{"formula": "trigonal Te", "sg": "P3₁21", "experiment": "volume 33.77 Å³/atom (diffraction)", "xc": "DFT (PBEsol)", "volume per atom [Å3/atom]": 32.0}
{"formula": "O1-NiO2", "sg": "P-3m1", "case": "+0.5% biaxial strain in the (0001) plane", "xc": "PBE+D3(BJ)", "remark": "doubtful", "ε∞ (isotropic average)": 13.28}
{"formula": "ScAlZrO₅", "sg": "Amm2", "case": "P = 6 GPa", "xc": "DFT (r2SCAN)", "cell length a [Å]": 10.25, "cell parameter along the b axis [Å]": 3.759, "unit-cell edge length c [Å]": 9.944, "theoretical density [g cm⁻³]": 4.216, "mean nearest-neighbour distance [Å]": 1.939, "average distance from the Sc site to its 6 nearest neighbors [Å]": 2.073}
{"formula": "ZnCd₅Te₆", "sg": "P31m", "xc": "PBE+D3(BJ)", "theoretical min. direct gap [eV]": 0.736}
{"formula": "Mg₃ZnO₄", "sg": "R3̄m", "case": "uniaxial strain ε = +1% along [112̄0]", "xc": "MACE-MPA-0 (machine-learned potential)", "volume per atom [Å3/atom]": 9.8}
{"formula": "chalcopyrite MgSiN₂", "sg": "I4̄2d", "case": "uniaxial strain ε = -0.8% along [001]", "xc": "vdW-DF-cx", "remark": "doubtful: it includes the strain energy of another functional's geometry", "energy difference ΔE with respect to the unstrained lattice [meV atom⁻¹]": -0.397}
{"formula": "W₃Ge₂Si₄", "sg": "Fmm2", "case": "uniaxial strain ε = +2.4% along [010]", "xc": "DFT (PBEsol)", "volume per atom [Å3/atom]": 14.2}
{"formula": "Hf₂Ti₃N₅", "sg": "I4/mmm", "case": "uniaxial strain ε = +1.5% along [100]", "xc": "PET-MAD-S 1.6 (machine-learned potential)", "volume per atom [Å3/atom]": 10.6}